r2SCAN predicts that K2NaSbO4 [P2/c, No. 13] has a density of 4.12 g/cm³, an energy above competing phases of 24 meV/atom and a cohesive energy of 3.83 eV/atom.
r2SCAN predicts that LaCoO3 [P21/m, No. 11] has a volume of 12.8 Å³/atom. When LaCoO3 (Pm-3m) is measured, the volume is 11.15 Å³/atom (diffraction).
r2SCAN gives CuAuTlP2 [Cmcm, No. 63] a density of 8.71 g/cm³, an energy above competing phases of 63 meV/atom, a cohesive energy of 3.33 eV/atom and a states at Fermi level of 0.34 per eV per atom.
r2SCAN, without spin-orbit coupling, averaged at 300 K, over all directions gives LaAgO2 [R-3m] a mean hole mass of 3.68 mₑ.
r2SCAN predicts that Ti2SiC MAX phase has a formation energy of -0.85 eV/atom.
r2SCAN+rVV10 gives SnH6C2P2O6 [P31c, No. 159] a barrier to sliding of 0.94 meV/Å² and a barrier to sliding, at the harder gap if there are two of 0.94 meV/Å².
r2SCAN predicts that TiW3 [Cmcm, No. 63] has a volume of 15.8 Å³/atom.
an optimally tuned hybrid (PBE-based) predicts that CdBe4Te5 [Cmc21] has a tuned share of exact exchange at short range of 34.1 % and a spread of the Wannier function that it's tuned on of 3.29 Å².
HSE06 predicts that ScGa15N16 [I-43m, No. 217] has a theoretical band gap with spin-orbit coupling of 3.16 eV, a density of 5.90 g/cm³ and an energy above competing phases of 46 meV/atom.
r2SCAN gives MnGe [P213] a bulk modulus of 78 GPa. In the lab, MnGe (P213) shows a bulk modulus of 106 GPa (cubic B20, powder, neutron diffraction under pressure).
r2SCAN predicts that TiPt2Cd [I4/mmm, No. 139] has a bulk modulus of 194 GPa.
r2SCAN gives MnO2 [Pa-3, No. 205] a bulk modulus of 274 GPa. When MnO2 (pyrolusite, P42/mnm) is measured, the bulk modulus is 260 GPa (isothermal).
r2SCAN gives a (10-10)-oriented surface of Ta36InSi17C18 [P-6m2, No. 187] a surface energy of 1.97 J/m2.
r2SCAN predicts that CaSc4O6 [C2/m, No. 12] has a formation energy of -3.48 eV/atom.
r2SCANh predicts that Mg3CoV4P16O48 [P2, No. 3] has a band gap by r2SCANh of 1.68 eV.
r2SCAN predicts that Cr2ZrC6Te4 [P-3m1, No. 164] has a shear modulus of 29 GPa and a Young's modulus of 73 GPa.
band alignment (HSE06, as a correction to r2SCAN+rVV10) predicts that a (010)-oriented surface of Mg3CdSe4 [Pmn21, No. 31] (against: water) (remark: about 0.4 eV more on a face of like energy) has a margin for making hydrogen at pH 7 by HSE06 of 0.43 eV and a limiting margin for splitting neutral water by HSE06 at the most stable face of 0.43 eV.
r2SCAN predicts that PrRh4Hg2B2 [P6/mmm, No. 191] has a mean surface energy of the equilibrium shape of 0.91 J/m², a share of the equilibrium shape on its main form of face of 54 %, a flatness of the equilibrium shape of 2.4, an elongation of the equilibrium shape of 1, a sphericity of the equilibrium shape of 0.79 and a formation energy of a 5 nm particle of -0.401 eV per atom.
r2SCAN+U predicts that YBi3O6 [P2/c] has a density of 7.81 g/cm³.
r2SCAN predicts that a (010)-oriented surface of GdY17Ga6O36 [Cm, No. 8] has a surface energy of 1.66 J/m2.
r2SCAN+rVV10 gives a (201)-oriented surface of trirutile MgSb2O6 a surface energy of 1.80 J/m2.
r2SCAN+U predicts that Ba10CoMo9O40 [I-4, No. 82] has a bulk modulus of 64 GPa.
r2SCAN predicts that Zn2InTaO6 [R3, No. 146] has a net magnetic moment of 0.00 μB/atom.
r2SCAN predicts that the (21-30) surface of Hf5Pd3 [P63/mcm] has a work function of 4.05 eV.